{"formula": "KAuSn intermetallic", "sg": "Pnma, No. 62", "case": "(011) facet", "xc": "r2SCAN meta-GGA", "E_vac − EF [eV]": 2.3}
{"formula": "Na3Zn2SbO6", "sg": "C2/m", "case": "(11-1) surface", "xc": "r2SCAN meta-GGA", "surface energy γ [J m-2]": 0.9}
{"formula": "alpha-bismuth tantalate", "xc": "strained cells' stresses (r²SCAN+rVV10)", "P-wave modulus M as provided to AMSET [GPa]": 174}
{"formula": "holmium rhenium carbide Ho2Re2C3", "sg": "C2/m, No. 12", "case": "(20-1) facet", "xc": "r2SCAN meta-GGA", "E_vac − EF [eV]": 2.7}
{"formula": "calcium cadmium antimonide CaCd2Sb2", "sg": "P-3m1, No. 164", "expt.": "volume = 28.44 Å³/atom (diffraction)", "xc": "r2SCAN meta-GGA", "volume per atom [Å3/atom]": 29}
{"formula": "thallium niobium oxide TlNbO4", "sg": "P2/c, No. 13", "xc": "HSE06 hybrid DFT", "κL along the highest-κL direction (BTE, HSE06, 300 K) [W m-1 K-1]": 6.60}
{"formula": "orthorhombic molybdenum nickel boride", "xc": "r2SCAN meta-GGA", "magnetic moment per atom [μ_B/atom]": 0.0}
{"formula": "iridium hafnium silicide Ir2HfSi", "sg": "Cmcm, No. 63", "xc": "HSE06, intrinsic part, bands filled at 300 K", "spin-Hall conductivity (SHC) at the HSE06 level [ħ/e S/cm]": 301, "HSE06 spin Hall conductivity with spin polarization parallel to the spin current [ħ/e S/cm]": 338}
{"formula": "potassium holmium double tungstate (KHoW2O8)", "sg": "C2/c, No. 15", "xc": "HSE06 hybrid DFT", "optical permittivity ε_opt": 3.82, "lowest optical phonon frequency at Γ [cm^-1]": 66, "frequency of the highest optical mode at the Γ point (LO–TO splitting included) [cm^-1]": 968}
{"formula": "Al2SeS2", "sg": "I4_1md, No. 109", "xc": "r2SCAN meta-GGA", "shear modulus μ [GPa]": 23, "elastic modulus (E) [GPa]": 55}
{"formula": "ordered Hf0.5Ti0.5O2", "sg": "P2_12_12, No. 18", "xc": "r²SCANh", "optical permittivity ε_opt": 5.17, "lowest optical phonon frequency at Γ [cm^-1]": 103, "frequency of the highest optical mode at the Γ point (LO–TO splitting included) [cm^-1]": 814}
{"formula": "rubidium pentasulfide (Rb2S5)", "sg": "P2_12_12_1, No. 19", "xc": "a fit to the RPA's screening (on r²SCAN's bands)", "range-separation parameter μ [Å⁻¹]": 1.22}
{"formula": "gallium aluminum nitride GaAl2N3", "sg": "Cmc2_1, No. 36", "expt.": "GaAl2N3 (alloy, P63mc): band gap = 4.87 eV (film, optical transmittance and reflectance)", "xc": "DD-r²SCANH with spin-orbit coupling", "calculated E_gap [eV]": 5.7}
{"formula": "yttrium bismuth phosphide Y5BiP4", "sg": "I4/m, No. 87", "case": "temperature: 300", "xc": "Boltzmann equation in r²SCAN+rVV10", "mean phonon Γ/ω at 300 K (r2SCAN BTE) [%]": 0.84, "proportion of κL due to wave-like phonon tunnelling at 300 K (Boltzmann equation, r2SCAN) [%]": 1.50}
{"formula": "zirconium niobium nitride ZrNbN", "sg": "P4/nmm, No. 129", "xc": "r2SCAN meta-GGA", "intrinsic resistivity at 300 K [μΩ-cm]": 24}
{"formula": "α-cadmium diphosphide", "xc": "MPB, on r²SCAN with the gap of HSE06", "minimum waveguide pitch (two guides, λ = 1550 nm) [nm]": 1257}
{"formula": "Sc2GeTe(10-14)", "sg": "R-3m, No. 166", "xc": "r2SCAN meta-GGA", "E_vac − EF [eV]": 4.2}
{"formula": "thallium arsenide Tl5As", "sg": "C2/m, No. 12", "case": "(201) facet", "xc": "r2SCAN meta-GGA", "surface energy γ [J m-2]": 0.2}
{"formula": "HfSiS", "sg": "P4/nmm, No. 129", "xc": "r2SCAN meta-GGA", "plasma frequency anisotropy ωp,mid/ωp,max along the principal axes": 1, "solar absorption efficiency of a flat surface [%]": 54, "visible light transmittance of a film 10 nm thick [%]": 33, "−ε′/ε″ (633 nm)": 0.00, "optical reflectance for 633 nm light [%]": 44, "reflectance contrast between polarisations at 633 nm [points]": 5}
{"formula": "Fe6Si2B", "sg": "P-62m", "case": "(11-21) surface", "xc": "r2SCAN meta-GGA", "surface energy γ [J m-2]": 2.2}
{"formula": "Co5Ni intermetallic", "sg": "P-62m, No. 189", "xc": "r2SCAN meta-GGA", "magnetic moment per atom [μ_B/atom]": 1.6}
{"formula": "scandium bismuth telluride Sc2BiTe", "sg": "R-3m, No. 166", "xc": "r²SCAN+rVV10", "magnetic moment per atom [μ_B/atom]": 0.0}
{"formula": "Ge2SiAs3", "sg": "C2/m, No. 12", "xc": "r²SCAN+D4", "volume per atom [Å3/atom]": 24}
{"formula": "Heusler Pd2MnGe", "sg": "Fm-3m, No. 225", "xc": "r2SCAN meta-GGA", "width of the hyperbolic energy window [eV]": 0.00, "metric chroma (C*)": 12.5, "CIELAB L*": 70, "CIE a*": 10, "b* (yellowness/blueness)": 7, "lowest of the three principal plasma energies [eV]": 6.42}
{"formula": "Mg2ZnTe3", "sg": "Cmc21", "xc": "r2SCAN meta-GGA", "formation energy per atom [eV atom⁻¹]": -0.9}
{"formula": "CuZn2GaS4", "sg": "I-4", "xc": "r2SCAN meta-GGA", "density ρ [g/cm^3]": 4.27, "E_compound − E_competing phases [meV/atom]": 5, "cohesive energy per atom [eV atom⁻¹]": 3.51}
{"formula": "CaPd2Au3 intermetallic", "sg": "P6/mmm, No. 191", "xc": "r2SCAN meta-GGA", "formation energy per atom [eV atom⁻¹]": -0.5}
{"formula": "vanadium molybdenum oxide V3MoO6", "sg": "R3, No. 146", "xc": "r²SCAN+U, with HSE06's ε∞", "frequency of the highest optical mode at the Γ point (LO–TO splitting included) [cm^-1]": 691, "static birefringence": 0.301}
{"formula": "strontium zinc oxide SrZn2O3", "sg": "Cmc2_1, No. 36", "case": "temperature: 300, grain: 20", "xc": "Boltzmann equation in r²SCAN", "BTE-calculated mean phonon thermal conductivity κph at 300 K using the r²SCAN functional [W m-1 K-1]": 4.42, "κ_lat along the lowest-conductivity axis (T = 300 K, BTE, r²SCAN) [W m-1 K-1]": 3.40, "anisotropy factor κ_lat(max)/κ_lat(min) at T = 300 K from the BTE with the r2SCAN meta-GGA": 1.57, "mean phonon Γ/ω at 300 K (r2SCAN BTE) [%]": 2.35, "proportion of κL due to wave-like phonon tunnelling at 300 K (Boltzmann equation, r2SCAN) [%]": 5.70, "average lattice thermal conductivity at 300 K for a grain size of 20 nm (r2SCAN) [W m-1 K-1]": 2.38}
{"formula": "ordered CuInSe1.5S0.5(110)", "sg": "C2, No. 5", "xc": "r2SCAN meta-GGA", "surface energy γ [J m-2]": 0.4}
{"formula": "SrRh2Al10 intermetallic", "sg": "Cmcm, No. 63", "xc": "r2SCAN meta-GGA", "formation energy per atom [eV atom⁻¹]": -0.5}
{"formula": "chalcopyrite BeSiAs2", "sg": "I-42d", "xc": "r²SCAN+rVV10", "lattice thermal conductivity along the a axis at 300 K from the Boltzmann transport equation with r2SCAN [W m-1 K-1]": 126.56, "phonon thermal conductivity along b at 300 K from r²SCAN Boltzmann transport calculations [W m-1 K-1]": 126.56, "phonon thermal conductivity along the c axis at 300 K from r2SCAN Boltzmann transport calculations [W m-1 K-1]": 129.57, "phonon mean free path at 50% cumulative lattice thermal conductivity at 300 K (BTE, r2SCAN) [nm]": 397.9, "Tr(κL)/3 of the isotopically pure material at 300 K (BTE, r2SCAN functional) [W m-1 K-1]": 128.76, "relative weight of four-phonon processes in the scattering of heat-conducting phonons at 300 K (r2SCAN Boltzmann transport) [%]": 14.0}